First-principles data

[r2SCAN+rVV10] orthorhombic Ag₂HgGeTe₂S₂ [Fmm2]: volume = 27.1 Å³/atom
[r²SCAN] YAg2ScO4 [P-3m1]: volume = 15.2 Å³/atom
[r2SCAN+U] orthorhombic MgNiSnO₄ [Imma]: volume = 11.5 Å³/atom
[r²SCAN] orthorhombic AgAlSeS [I2₁2₁2₁]: volume = 22.8 Å³/atom
[r2SCAN+rVV10] trigonal Pd₃V₂S₈ [P-3m1]: volume = 22.1 Å³/atom
[r²SCAN] tetragonal Ca₂CuO₂Cl₂ (calcium copper oxychloride) [I4/mmm]: volume = 16.1 Å³/atom [observed: volume 15.99 Å³/atom (diffraction)]
[r2SCAN+rVV10] rhombohedral ScCl₃ (scandium chloride) [R-3]: volume = 25.6 Å³/atom [observed: volume 26.11 Å³/atom (293 K, diffraction)]
[r2SCAN+rVV10] pyrargyrite Ag3SbS3 [R3c]: volume = 21.9 Å³/atom [observed: volume 21.91 Å³/atom (diffraction)]